compound, symmetry, system, method, atomic volume [Å^3/atom], observed
CaF2, Fm-3m, -, PBEsol+D3(BJ), 13.1, volume = 13.59 Å³/atom (diffraction)
Ge2N2O, Cmc2_1, -, MACE-MPA-0 (machine-learned potential), 14.2, volume = 13.68 Å³/atom (diffraction)
Mg5AgAuZn5, Pm, under biaxial strain of -1.5% in the (010) plane, PET-MAD-S 1.6 (machine-learned potential), 17.7, -
Hf2CSi, Imm2, -, MACE-MPA-0 (machine-learned potential), 14.3, -
TaNbO4, Cmmm, -, r2SCAN, 11.8, -
AgBS2, I-42d, -, PBE, 16.4, -
SrAl2TiO6, R32, at 7.5 GPa, SevenNet-0+D3(BJ) (machine-learned potential), 9.7, -
SiGe, C2/c, -, LDA, 18.8, -
MgLaHg2, Fm-3m, uniaxially strained by -1% along [110], PET-OMat-S (machine-learned potential), 25.6, -
Ba2HfTiSe6, P-3m1, -, PBEsol, 26.0, -
CaZn3O4, R3m, uniaxially strained by -3.6% along [11-20], SevenNet-l3i5 (machine-learned potential), 13.4, -
KNaH2S2, Pm, under biaxial strain of -1% in the (001) plane, PBE, 21.4, -
MgGeO2, P4mm, -, rev-vdW-DF2, 15.3, -
BaSrCuO3, Imm2, -0.75% biaxial strain in the (001) plane, PBEsol, 15.5, -
Mg4SeTe3, P3m1, under biaxial strain of +1.5% in the (0001) plane, PET-OMat-S (machine-learned potential), 33.1, -
moissanite-6H (SiC), -, -, CHGNet 0.3.0 (machine-learned potential), 10.5, "volume = 10.36 Å³/atom (6-layer polytype, diffraction)"
Ti2CN, Pmm2, -, PBEsol, 10.0, -
CdGa2O4 spinel, -, uniaxially strained by -1% along [110], PBE, 11.9, -
tetragonal ZrH2, -, -, PBE, 9.1, volume = 9.09 Å³/atom (diffraction)
Ti2TaNbAl12, Pmmm, uniaxially strained by +1% along [100], r2SCAN, 15.7, -
ZnCdO2, P4/mmm, +1.2% biaxial strain in the (100) plane, SCAN, 11.7, -
EuPt4C, Pnma, -, PBE+U, 16.9, -
MgGeO3 ilmenite, -, -, SevenNet-l3i5 (machine-learned potential), 10.1, volume = 9.67 Å³/atom (diffraction)
CoNiSi4, C2/m, -3% biaxial strain in the (010) plane, GFN1-xTB (tight binding), 13.8, -